{"compound": "Ca3WO6", "space_group": "R3", "method": "DFT (PBEsol)", "electronic contribution to the dielectric constant": 4.22, "lowest optical phonon frequency at Γ [1/cm]": 155, "highest zone-centre phonon wavenumber with the longitudinal-optical (LO) correction [1/cm]": 792, "average polar-mode frequency ⟨ω⟩ [1/cm]": 265}
{"compound": "Ba₁₅Be₄O₁₂Te₇", "space_group": "R3̄m", "method": "hybrid DFT (HSE06)", "theoretical band gap [eV]": 3.2}
{"compound": "InBH₄", "space_group": "F4̄3m", "method": "DFT (r2SCAN)", "density [g/cc]": 2.80, "E_compound − E_competing phases [meV per atom]": 89, "E_coh per atom [eV atom⁻¹]": 2.97}
{"compound": "NaLaRuH₆", "space_group": "F4̄3m", "method": "DFT (r2SCAN)", "density [g/cc]": 4.61, "E_compound − E_competing phases [meV per atom]": -121, "E_coh per atom [eV atom⁻¹]": 3.41}
{"compound": "AgLuS₂", "space_group": "I4₁md", "method": "DFT (r2SCAN)", "maximum eigenvalue of the hole effective-mass tensor [mₑ]": 3.40, "VB1–VB2 splitting at the VBM [eV]": 0.00, "minimum interband spacing to the next-higher band over near-edge electron states [eV]": 0.34, "minimum splitting between the top two valence bands near the VBM [eV]": 0.00}
{"compound": "matlockite-type BaHCl", "experiment": "volume 23.29 Å³/atom (diffraction)", "method": "DFT (PBEsol)", "volume per atom [Å3/atom]": 22}
{"compound": "LaIrSi₂", "space_group": "Cmcm", "experiment": "superconducting temperature 2.03 K (oC16 (CeNiSi2 type))", "method": "isotropic Eliashberg theory in PBEsol", "isotropic Migdal–Eliashberg critical temperature [K]": 2.0}
{"compound": "NaNbTeS", "space_group": "P63mc", "method": "DFT (r2SCAN)", "theoretical band gap [eV]": 0.6}
{"compound": "Cs₂AgGaF₆", "space_group": "Fm3̄m", "method": "DFT (r2SCAN)", "net spin moment [μ_B/atom]": 0.0}
{"compound": "MoGeSi", "space_group": "P4/nmm", "method": "phonons alone in r2SCAN, at 300 K", "electron mean free path at room temperature [nm]": 31.1}
{"compound": "Li₃Ag₄In", "space_group": "Im3̄m", "method": "DFT (r2SCAN)", "net spin moment [μ_B/atom]": 0.0}
{"compound": "Ba₂Bi₂O₅", "space_group": "Pbam", "method": "DFT (r2SCAN)", "density [g/cc]": 7.86, "E_compound − E_competing phases [meV per atom]": 22, "E_coh per atom [eV atom⁻¹]": 4.61}
{"compound": "ThGe2O6", "space_group": "R32", "method": "DFT (PBEsol)", "net spin moment [μ_B/atom]": 0.0}
{"compound": "Li₂MgPt₄Zn", "space_group": "P6̄m2", "method": "DFT (r2SCAN)", "density [g/cc]": 12.62, "E_compound − E_competing phases [meV per atom]": 175, "E_coh per atom [eV atom⁻¹]": 4.17, "density of states at the Fermi level [per eV per atom]": 0.45}
{"compound": "NH₂F₇", "space_group": "Cmm2", "method": "r2SCAN+rVV10", "density [g/cc]": 2.30, "E_coh per atom [eV atom⁻¹]": 2.52}
{"compound": "tetragonal SrBi₂Ta₂O₉", "method": "DFT (r2SCAN)", "net spin moment [μ_B/atom]": 0.0}
{"compound": "LiAuGe", "space_group": "F4̄3m", "method": "DFT (r2SCAN)", "theoretical band gap [eV]": 0.0}
{"compound": "KLiNb₂O₆", "space_group": "P4mm", "method": "r2SCAN+rVV10", "E_form [eV atom⁻¹]": -2.8}
{"compound": "LiHfON", "space_group": "P4/mmm", "method": "a calculation of effective masses (r2SCAN on HSE06's structure, without spin-orbit coupling)", "magnitude of the exchange splitting of the valence band edge [eV]": 0.00, "average effective mass of the heavier carrier (r2SCAN) [mₑ]": 0.23}
{"compound": "SrCu2SiSe4", "space_group": "I222", "method": "DFT (PBE)", "density [g/cc]": 4.79, "E_compound − E_competing phases [meV per atom]": 33, "E_coh per atom [eV atom⁻¹]": 3.68}
{"compound": "CaCu5-type YCo₅", "experiment": "volume 14.06 Å³/atom (diffraction)", "method": "DFT (r2SCAN)", "volume per atom [Å3/atom]": 14}
{"compound": "CaLaPdH5", "space_group": "I4mm", "method": "DFT (r2SCAN)", "net spin moment [μ_B/atom]": 0.0}
{"compound": "CuSb₂", "space_group": "Pa3̄", "method": "DFT (PBEsol)", "density [g/cc]": 7.88, "density of states at the Fermi level [per eV per atom]": 0.44}
{"compound": "TaW2S6", "space_group": "Cm", "method": "optB88-vdW", "density [g/cc]": 7.30, "density of states at the Fermi level [per eV per atom]": 0.37}